Simulation summary

Q: What does GGA-PBEsol give for yttrium lutetium aluminum oxide (YLuAl2O6) in P-3m1, #164?
A: The hole mass (harmonic mean over directions) is 1.219 m_e.

Q: What does r2SCAN meta-GGA give for PdAuAg2Sn6 in P2 (-1.6% uniaxial strain along [100])?
A: The lattice constant a is 5.865 Å, the lattice constant b is 6.604 Å, the lattice constant c is 6.597 Å, the density is 8.743 g/cm³, the mean distance to the nearest neighbour is 2.781 Å and the shortest distance from Sn to its first shell of neighbours is 2.741 Å.

Task: estimate the PET-OMat-S (machine-learned potential) result for Al2 Ga3 N4 Sb1 in Cm, #8.
Answer: formation energy -0.46 eV per atom

Task: estimate the SOGGA11 result for manganese zinc fluoride (MnZnF4) in P-1, #2 (remark: not the ground state; doubtful: it includes the strain energy of another functional's geometry).
Answer: formation energy -1.98 eV per atom

Q: What does GGA-PBEsol give for Sc2IrNi2Pt intermetallic in C2/m, #12?
A: The density of states within about 0.4 eV of the Fermi level is 0.880 states/eV per atom.

Q: What does r2SCAN meta-GGA give for iridium silicide (Ir3Si) in I4/mcm, #140 ((110)-plane biaxial strain: -3%, cell clamped out of plane)?
A: The density of states within about 0.2 eV of the Fermi level is 0.491 states/eV per atom, the energy relative to the unstrained cell is 65.94 meV/atom and the mean in-plane stress, positive in tension is -27.50 GPa.

Task: estimate the r2SCAN meta-GGA result for Ni5AgSn2 intermetallic in R3m, #160 (at p = 2 GPa).
Answer: density of states within about 0.2 eV of the Fermi level 0.634 states/eV per atom

Task: estimate the GGA-PBEsol result for Li2InAsI6 in R-3 (remark: without LO-TO splitting).
Answer: highest zone-center phonon 250 cm⁻¹

Q: What does HSE06 hybrid DFT give for Pb2FeTaO6 (lead iron tantalate) in P4/mmm, #123 ((110) plane strained biaxially by -3.6%) (remark: not the ground state)?
A: The largest spin moment on one atom is 4.250 μB.
When unstrained Pb2FeTaO6 (alloy, R3m) is measured, the ordered moment is 3.08 μB (for Fe, 10 K, neutron powder diffraction).

Task: estimate the SevenNet-l3i5 (machine-learned potential) result for zirconium selenide (ZrSe5) in Cmcm, #63 (remark: doubtful: it includes the strain energy of another functional's geometry).
Answer: formation energy -0.63 eV per atom

Task: estimate the GGA-PBEsol result for Ge2 Hf1 N8 Si3 in Cc, #9 (remark: without LO-TO splitting).
Answer: highest zone-center phonon 1006 cm⁻¹

Q: What does GGA-PBEsol give for vanadium tungsten nickel silicide (V3WNi3Si5) in R3m, #160?
A: The density is 6.468 g/cm³, the mean distance to the nearest neighbour is 2.314 Å, the lattice constant a is 3.747 Å, the lattice constant c is 41.37 Å and the mean distance from the W site to its 8 nearest neighbours is 2.590 Å.

Q: What does r2SCAN meta-GGA give for Ti3MoCo2Cu2 intermetallic in P4mm, #99?
A: The formation energy is -0.06 eV per atom.

Q: What does r2SCAN meta-GGA give for Co4Ag3 intermetallic in I4/mmm, #139 (in the unit cell of Ir4Ag3)?
A: The magnetic moment is 1.07 μB per atom.

Task: estimate the r2SCAN+D3(BJ) result for C4H4N6S2 in C2/c, #15 (at p = 8 GPa).
Answer: volume 8.9 Å³ per atom
In the lab, C4H4N6S2 (C2/c) at ambient pressure shows a volume of 11.82 Å³/atom (293 K, diffraction).

Task: estimate the OFR2 result for Zn2Ga3AlIn2 intermetallic in Immm, #71.
Answer: density of states within about 0.2 eV of the Fermi level 0.328 states/eV per atom

Q: What does PBE0-1/3 give for Cd2 Se1 Te3 Zn2 in P3m1, #156?
A: The computed band gap is 2.14 eV.

Q: What does optB88-vdW give for La2Ru3CoZn4 in P-4m2 (remark: doubtful)?
A: The magnetic moment is 0.10 μB per atom.

Task: estimate the r2SCAN+rVV10 result for Ge1 Sc4 Se7 in P-3m1, #164.
Answer: computed smallest direct gap 1.648 eV

Task: estimate the r2SCAN+rVV10 result for Hf4Co3Au intermetallic in Pm, #6 (in the unit cell of Hf4Pt3Au).
Answer: density of states within about 0.2 eV of the Fermi level 0.802 states/eV per atom

Q: What does rev-vdW-DF2 give for trippkeite copper(II) metaarsenite ((110)-plane biaxial strain: +1.5%, cell clamped out of plane)?
A: The largest spin moment on one atom is 0.609 μB, the energy relative to the unstrained cell is 2.060 meV/atom and the mean in-plane stress, positive in tension is 1.653 GPa.

Q: What does LAK give for YB6 (yttrium hexaboride) in Pm-3m, #221?
A: The volume is 9.9 Å³ per atom.

Q: What does GGA-PBEsol give for SrSnZr2O6 in R3 (at 16 GPa)?
A: The electron effective mass is 0.66 electron masses.

Q: What does DD-RSH-CAM give for C14N2H6SeS in P1, #1?
A: The computed band gap is 2.60 eV.

Q: What does GGA-PBEsol give for Ta5W4Mo intermetallic in P4/mmm, #123 (uniaxial strain ε = -3% along [110])?
A: The volume is 16.3 Å³ per atom.

Task: estimate the r2SCAN meta-GGA result for Ti3Ru2Cu intermetallic in P4/mmm, #123 (ε = +2.4% along [001], all other strain components zero).
Answer: density of states within about 0.2 eV of the Fermi level 0.658 states/eV per atom, energy relative to the unstrained cell 5.828 meV/atom and uniaxial stress, positive in tension 5.813 GPa

Task: estimate the MS-PBEl result for Ta3Mo2Rh intermetallic in P4/mmm, #123 (remark: doubtful: it includes the strain energy of another functional's geometry).
Answer: formation energy -0.30 eV per atom

Q: What does r2SCAN meta-GGA give for As2 Cs1 Ge2 K1 in P3m1, #156?
A: The hole mass (harmonic mean over directions) is 0.287 m_e, the shear modulus (Hill average) is 21.69 GPa, the Young's modulus (Hill average) is 53.72 GPa, the elastic constant C11 is 64.75 GPa and the elastic constant C12 is 21.81 GPa.

Q: What does SevenNet-0 (machine-learned potential) give for CoPt5Zn4 intermetallic in P4/mmm, #123 ((001) plane strained biaxially by -0.5%)?
A: The energy relative to the unstrained cell is 0.330 meV/atom and the mean in-plane stress, positive in tension is -0.743 GPa.

Q: What does r2SCAN meta-GGA give for AlB2-type chromium diboride (remark: doubtful)?
A: The volume is 7.9 Å³ per atom.
Measurements on it find a volume of 7.82 Å³/atom (diffraction).

Task: estimate the GGA-PBEsol result for Ru3PtPdNi7 intermetallic in Fmmm, #69.
Answer: density of states within about 0.4 eV of the Fermi level 1.723 states/eV per atom

Q: What does PBEsol+DMFT give for Mo1 S1 Se3 Sn1 in Cm, #8?
A: The largest lasting moment of a d shell in the paramagnet is 0.390 μB, the largest instantaneous moment of a d shell is 1.877 μB and the mass enhancement of the quasiparticles is 1.216.